Calculations on fcc Fe with PBEsol (remark: not the ground state; doubtful) yield a volume per atom of 9.8 Å^3/atom. When it is measured, the volume is 11.58 Å³/atom (diffraction). With PBEsol, we obtain for monoclinic YScAlN<sub>3</sub> (P2/c) (pressurized to 15 GPa) a volume per atom of 10.6 Å^3/atom.